Calculated properties

Within SCAN, rhombohedral Al₂PAs in R3m, #160 (remark: doubtful: it includes the strain energy of another functional's geometry) is found to have an enthalpy of formation of -0.66 eV per atom.
Within r²SCAN, alpha-Al is found to have an atomic volume of 16.0 Å³/atom. Measurements on Al (Fm-3m) find a volume of 16.60 Å³/atom (diffraction).
CuPt-ordered GaAlAs2 in R3m (+3% uniaxial strain along [1-100]) was studied in LDA (remark: without LO-TO splitting), where its ω_max(Γ) equals 364 cm-1.
rhombohedral HgZnSSe in R3m, #160 (under biaxial strain of +1.5% in the (0001) plane) was studied in GGA-PBEsol, where its theoretical lowest direct bandgap equals 0.218 eV.
orthorhombic Ba₃HfSn₂S₉ in Cmmm, #65 was studied in PET-OMat-S (machine-learned potential), where its atomic volume equals 25.9 Å³/atom.
Within r²SCAN, h-YFeO₃ in P6₃/mmc, #194 (+4.5% biaxial strain parallel to (0001), zero out-of-plane strain) (remark: not the ground state) is found to have a largest on-site spin moment of 4.116 Bohr magnetons, an elastic strain energy of 52.10 meV atom⁻¹ and an average in-plane stress (σxx + σyy)/2 (tensile > 0) of 13.46 GPa.
MgZnGe2O6 in Cm was studied in r²SCAN, where its conduction-band effective mass equals 0.27 mₑ.
cubic Ba₂PrSbO₆ in Fm-3m, #225 (under biaxial strain of +1.6% in the (110) plane) was studied in SevenNet-l3i5 (machine-learned potential), where its elastic strain energy equals 5.193 meV atom⁻¹ and its average in-plane stress (σxx + σyy)/2 (tensile > 0) equals 3.033 GPa.
tetragonal KTi₂CP in P4mm, #99 was studied in MACE-MPA-0 (machine-learned potential), where its softest optical mode frequency at q = 0 (negative if unstable) equals 93.15 cm-1.
monoclinic Pt₃CoSi₄ in P2₁/m, #11 (under biaxial strain of +3% in the (010) plane) was studied in LDA, where its electronic density of states near the Fermi level (within about 0.4 eV) equals 0.275 states/eV per atom, its elastic strain energy equals 18.61 meV atom⁻¹ and its average in-plane stress (σxx + σyy)/2 (tensile > 0) equals 6.556 GPa.
CrVO4-type PVO4 in Cmcm (-2.4% uniaxial strain along [100]) was studied in GGA-PBE (remark: not the ground state), where its length of lattice vector a equals 5.134 Å, its lattice parameter b equals 7.969 Å, its c-axis length equals 6.490 Å, its density ρ equals 3.650 g cm⁻³, its mean NN distance equals 1.613 Å and its shortest center-to-vertex distance in the V coordination polyhedron equals 1.933 Å. When PVO4 (Cmcm) is measured, a = 5.232, b = 7.774, c = 6.285 Å (X-ray diffraction, on the paper's own axes).
Within GGA-PBE, monoclinic ScAl₂BN₄ in Pm, #6 is found to have a directional harmonic mean hole mass ⟨1/mh*⟩⁻¹ of 2.529 mₑ.
Within r²SCAN, NiAs-type IrSn is found to have an atomic volume of 19.5 Å³/atom. In the lab, it shows a volume of 19.05 Å³/atom (diffraction).
Within HSE06, trigonal GaInN₂ in P3m1, #156 is found to have a theoretical band gap Eg of 1.27 eV. In experiments on In0.5Ga0.5N (alloy, wurtzite, P63mc), the band gap is 1.75 eV (film, 295 K, optical absorption).
monoclinic SnSi₄ in Cm, #8 (+1% biaxial strain parallel to (010), zero out-of-plane strain) was studied in GGA-PBE (remark: doubtful: the gap is so narrow that the bands may be inverted), where its conduction-band effective mass equals 0.25 mₑ.
Within PBE+U, orthorhombic Gd₃CoGe₂ in Pnma, #62 is found to have an enthalpy of formation of -0.68 eV per atom.
orthorhombic SnS in Pnma, #62 was studied in rVV10, where its length of lattice vector a equals 11.49 Å, its lattice parameter b equals 4.064 Å, its c-axis length equals 4.436 Å, its density ρ equals 4.833 g cm⁻³, its mean NN distance equals 2.685 Å and its shortest Sn nearest-neighbor distance equals 2.685 Å. As measured, it has a = 11.4, b = 4.091, c = 4.21 Å (diffraction, on the paper's own axes) and a density of 5.08 g/cm³ (orthorhombic).
Within HSE06@PBE, a two-dimensional (2D) nanosheet of WMoS₄ (-1.5% equibiaxial in-plane strain) is found to have a theoretical lowest direct bandgap of 2.421 eV.
Sn2Ge3Te5 in C2/m was studied in GGA-PBEsol, where its shortest center-to-vertex distance in the Ge coordination polyhedron equals 2.954 Å and its largest Ge–ligand distance in the first coordination shell equals 3.021 Å.
Within r²SCAN, hexagonal Fe₇Mo in P-6m2, #187 (under 4 GPa) is found to have an electronic density of states near the Fermi level (within about 0.2 eV) of 1.088 states/eV per atom.
Within GGA-PBE, MoReTe4 in P-6m2 is found to have a total magnetic moment per atom of 0.01 μB per atom.
Sc2GaAlO6 in R3 was studied in GGA-PBEsol (remark: doubtful: it includes the strain energy of another functional's geometry), where its enthalpy of formation equals -3.01 eV per atom.
rock-salt TaC in Fm-3m was studied in r2SCAN+rVV10, where its electronic density of states near the Fermi level (within about 0.2 eV) equals 0.303 states/eV per atom and its Fermi-surface average of vF equals 10.02 10⁵ m/s.
Within GGA-PBEsol, rhombohedral Hf₄MoN₅ in R-3m, #166 (remark: doubtful) is found to have an enthalpy of formation of -1.65 eV per atom.